[DFT (PBEsol)] CaCu2Te2 [P-3m1]: calculated lowest direct bandgap = 1.073 eV
[r2SCAN meta-GGA] magnesium germanium nitride (MgGeN2) [R-3m]: calculated lowest direct bandgap = 3.525 eV [experimental value: MgGeN2 (Pna21): band gap 4.28 eV (film, optical transmittance)]
[r2SCAN meta-GGA] ZrV2S4 [Cm], on the lattice of ZrV2Se4: calculated lowest direct bandgap = 0.330 eV
[optPBE-vdW] Pb2Zn3STe4 [R3m], on the lattice of Cd2Zn3STe4: calculated lowest direct bandgap = 0.628 eV
[HSE06 hybrid DFT] ordered Ba0.25Ca0.75O [Cmmm], P = 4.5 GPa: calculated lowest direct bandgap = 4.290 eV
[GW (G0W0@r²SCAN)] Ba2SrV2O8 [R-3m]: calculated lowest direct bandgap = 6.498 eV
[rev-vdW-DF2] CH6F6N3P [R-3m]: calculated lowest direct bandgap = 5.358 eV
[HSE06 hybrid DFT] Lu2CN2O2 [P63/mmc], on the lattice of In2CN2O2: calculated lowest direct bandgap = 5.416 eV, mh* (harmonic average over directions) = 2.006 m_0
[GW (G0W0@PBE)] RbBrCl2 [R-3m], +1% isotropic strain within the (0001) plane: calculated lowest direct bandgap = 5.317 eV
[HSEsol] ordered Ti0.25Zr0.75SSe [P3m1], uniaxially strained by -0.5% along [1-100]: calculated lowest direct bandgap = 0.910 eV
[r²SCANh] Mg2HfZrN4 [P2/m], +1% biaxial strain in the (001) plane: calculated lowest direct bandgap = 2.135 eV
[HSE06+D3] SiCl3At [Pmn21], in the SiBr3At lattice: calculated lowest direct bandgap = 4.882 eV
[HSE06 hybrid DFT] Ca3AsClBr2 [P4/mmm]: calculated lowest direct bandgap = 2.587 eV, mh* (harmonic average over directions) = 0.418 m_0
[SCAN] Pb5SSeTe3 [R3m]: calculated lowest direct bandgap = 1.155 eV
[M06-HF] MgB4 [Pnma], -1.2% biaxial strain in the (100) plane: calculated lowest direct bandgap = 4.740 eV
[Hartree-Fock] mercuric tungstate (HgWO4) [I41/a]: calculated lowest direct bandgap = 12.07 eV
[r²SCANh] C6N6O3 [P21]: calculated lowest direct bandgap = 3.751 eV
[HSE06 hybrid DFT] CuMn2InS4 [I-42m], in the CuMn2InSe4 lattice: calculated lowest direct bandgap = 2.031 eV, mh* (harmonic average over directions) = 1.546 m_0, largest single-site spin moment (m_max) = 4.577 Bohr magnetons
[evGW@r²SCAN] Ge3SiC4 [P-6m2]: calculated lowest direct bandgap = 2.241 eV
[HSE06+D3(BJ)] titanium triselenide (TiSe3) [Cmcm] (remark: doubtful): calculated lowest direct bandgap = 0.638 eV
[HSE06 hybrid DFT] Au2ZnSiSeTe3 [P1]: calculated lowest direct bandgap = 1.288 eV
[HSE06 hybrid DFT] ordered SrCd0.5Zn0.5OS [P3m1]: calculated lowest direct bandgap = 3.192 eV, mh* (harmonic average over directions) = 0.597 m_0, Hill shear modulus = 29.80 GPa, modulus of elasticity (Hill average) = 77.49 GPa, elastic stiffness c11 = 109.9 GPa, elastic stiffness c12 = 48.44 GPa
[HSE06@PBE] ordered Ga0.8Al0.2As [I-4], +0.5% isotropic strain within the (001) plane: calculated lowest direct bandgap = 1.447 eV [experimental value: Ga0.8Al0.2As (alloy, F-43m): band gap 1.7 eV (film, host layers of quantum well solar cell)]
[HSE06+D3] Ge2H4O2SSe [Pc]: calculated lowest direct bandgap = 3.773 eV, mh* (harmonic average over directions) = 1.040 m_0
[evGW@r²SCAN] Ca2MnSe3 [Cmcm], opposite spins on successive (001) layers: calculated lowest direct bandgap = 4.019 eV
[DFT (PBEsol)] KCdGeO3F [P-6m2]: calculated lowest direct bandgap = 0.934 eV
[HSE06+D3] C2H8N2 [P21/c], P = 2 GPa: calculated lowest direct bandgap = 6.039 eV
[DFT-LDA] Cs2PdF3Br [Amm2]: calculated lowest direct bandgap = 1.552 eV
[DFT (PBEsol)] AgAuN2O6 [P2], P = 4 GPa: calculated lowest direct bandgap = 1.132 eV
[B1WC] InAl5As5Sb [Cm], uniaxial [010] strain of +1.6%, laterally clamped: calculated lowest direct bandgap = 1.710 eV
[HSE12s] ordered Mg0.5Zn0.5Na2SiSe4 [Amm2], P = 3 GPa: calculated lowest direct bandgap = 2.436 eV
[M06-2X] HfSn3S7Se [R3m], -0.8% biaxial strain in the (0001) plane: calculated lowest direct bandgap = 4.077 eV